DFT results

Formula; Symmetry; Theory; Formation energy [eV per atom]; lab value
C4Mn3O12Sr; R32, #155; r²SCAN+U; -2.01; -
pyrochlore praseodymium stannate; -; DFT (r2SCAN); -2.76; -
kagome-staircase nickel orthovanadate; -; r²SCAN+U; -1.90; -
O6SnSr4; R-3c, #167; DFT (r2SCAN); -2.74; -
O8TiV3; Cc, #9; r²SCAN+U; -2.65; -
SiO2 (silica); Cc, #9; DFT (r2SCAN); -3.01; formation enthalpy = -907.4 kJ/mol, or -3.135 eV/atom (298.15 K, assessed thermochemical data)
FeO14Sr6Ti3; P4mm, #99; r²SCAN+U; -3.16; -
BaZrO3 (barium zirconate); R-3c, #167; DFT (r2SCAN); -3.60; BaZrO3 (cubic perovskite, Pm-3m): formation enthalpy = -1779 kJ/mol (powder, 298.15 K, bomb calorimetry)
tetragonal arsenic pentoxide; -; DFT (r2SCAN); -1.21; As2O5 (amorphous): formation enthalpy = -925 kJ/mol (298.15 K)
CrS3V; P2_1/m, #11; DFT (r2SCAN); -1.13; -
K2Ni2Se5; C2/c, #15; r²SCAN+rVV10; -0.61; -
Ag3F7Ni; C2/m, #12; r²SCAN+U; -1.52; -
TlBr (thallium bromide); Cmcm, #63; r²SCAN+rVV10; -0.94; TlBr (Pm-3m): formation enthalpy = -41.4 kcal/mol (single crystal, 298 K)
erlichmanite (osmium disulfide); -; DFT (r2SCAN); -0.50; formation enthalpy = -34.9 kcal/mol (298 K)
ZnTiN2 (zinc titanium nitride); P3m1, #156; DFT (r2SCAN); -1.02; -
ZrCuSiP; P4/nmm; DFT (r2SCAN); -0.79; -